How well do first-principles methods describe C8H24Cl4N2Pb (Cmc21)?

Volume. Calculations give 10.71 Å³/atom with r2SCAN+rVV10. In the lab it is 11.22 Å³/atom (293 K, diffraction).